compound & space group & system & theory & theoretical direct gap E_g,dir [eV] & lab value \\
\hline
In2GaAlO6 & Cm & -3.6% biaxial strain in the (100) plane & HSE06@PBE & 3.463 & - \\
Ba2AgSb & Fm-3m, no. 225 & +1% equibiaxial strain in (110) & HSE06@PBE & 0.947 & - \\
Cu4Mg4AsP3 & P-43m & - & HSEsol & 1.214 & - \\
Pb2SnTiO6 & P4mm & at 6 GPa & HSE06 & 3.181 & - \\
InGa5N6 & Cm & -1.5% biaxial strain in the (001) plane & PBEsol+D3(BJ) & 1.288 & - \\
GaPO4 & I-4 & - & HSE06@PBE & 7.037 & GaPO4 (P3121): band gap 7.1 eV \\
YAl3O6 & C2/m, no. 12 & +1.5% equibiaxial strain in (001) & r2SCAN & 4.952 & - \\
Ce3TiO8 & C2/m & - & r2SCAN & 2.041 & - \\
ordered Ge0.5Si0.5O2 & P21, no. 4 & - & LDA & 4.387 & - \\
titanium dioxide & Pnma, no. 62 & - & HSE06 & 4.911 & TiO2 (anatase, I41/amd): smallest direct gap 3.5 eV \\
fluorite ceria & - & - & r2SCAN & 2.297 & smallest direct gap 3.37 eV (fluorite, powder, diffuse reflectance) \\
Li2TaNbO6 & R3 & - & PBEsol0 & 5.764 & - \\
Pb2ZrSiO6 & Amm2 & - & PBE & 2.386 & - \\
orthorhombic perovskite rubidium niobate & - & - & HSE06@PBE & 4.808 & - \\
Zr2TiGeO8 & Cm, no. 8 & -1.2% equibiaxial strain in (010) & PBEsol & 3.018 & - \\
PbSeO3 & - & sheet, +1.5% biaxial strain in its plane & PBE0@PBE & 5.712 & - \\
cubic cesium hexafluoroaluminate & - & +2% uniaxial deformation along [111] & RPBE & 6.181 & - \\
ordered Sc0.5Al0.5N & P3m1, no. 156 & at 3 GPa & GW (G₀W₀@PBEsol) & 4.569 & - \\
bismuth tantalate & Cmmm, no. 65 & - & HSE03 & 2.613 & BiTaO4 (P-1): band gap 2.77 eV (powder, UV-visible diffuse reflectance) \\
AgLiTaNbO6 & R3, no. 146 & using the NaLiTaNbO6 cell parameters & PBEsol & 2.079 & - \\
GaAlO3 & R-3, no. 148 & - & mBJ & 6.201 & GaAlO3 (alloy, R-3c): band gap 6.45 eV (film, XPS energy-loss onset) \\
PbPdF4 & I4/mcm, no. 140 & - & r²SCAN0 & 4.318 & - \\
NaLiI6O16 & P-4 & at 10 GPa & r2SCAN & 3.351 & - \\
ScYGaN3 & Cm & on the lattice of ScInGaN3 & PBE0 & 4.165 & - \\
zirconia & P42/nmc, no. 137 & at 6 GPa & HSE03 & 5.591 & ZrO2 (tetragonal, P42/nmc): smallest direct gap 5.87 eV (film, nanostructure, 5 nm layers in Al2O3 nanolaminate, Al2O3 absorption subtracted, optical transmission and reflection) \\
ordered Al0.75In0.25N & Pm-3m, no. 221 & - & PBEsol & 3.223 & - \\
hexagonal diamond silicon & - & - & r²SCAN+rVV10 & 1.381 & Si (Fd-3m): smallest direct gap 3.4 eV (300 K) \\
ordered Al0.25In0.75N & Cm, no. 8 & -0.75% equibiaxial strain in (010) & SCAN & 0.751 & - \\
ordered Cs0.5Rb0.5Cl & P-3m1, no. 164 & - & GW (G₀W₀@PBE) & 7.622 & - \\
InGaO3 & R-3, no. 148 & +1% equibiaxial strain in (0001) & BLYP & 1.818 & unstrained InGaO3 (β-Ga2O3 type, C2/m): band gap 3.3 eV (approximate) \\
SnZnSi2O6 & C2/c, no. 15 & biaxially strained by +2.25% in the (100) plane, cell otherwise fixed & HSE06@PBE & 4.385 & - \\
Hf2GeTiO8 & P-4m2, no. 115 & - & PBE & 1.202 & - \\